ordered In0.2Ga0.8N (Cm, no. 8), manganese dopant on a gallium site (site 3 of 4), 1/12 substitution by PBE0-1/3 (remark: doubtful) -> calculated largest spacing between adjacent energy levels near the Fermi level 2.890 eV, calculated HOMO-LUMO gap 2.890 eV [expt.: In0.2Ga0.8N (alloy, P63mc): band gap = 2.66 eV (film, 45 nm, band-edge photoluminescence peak)]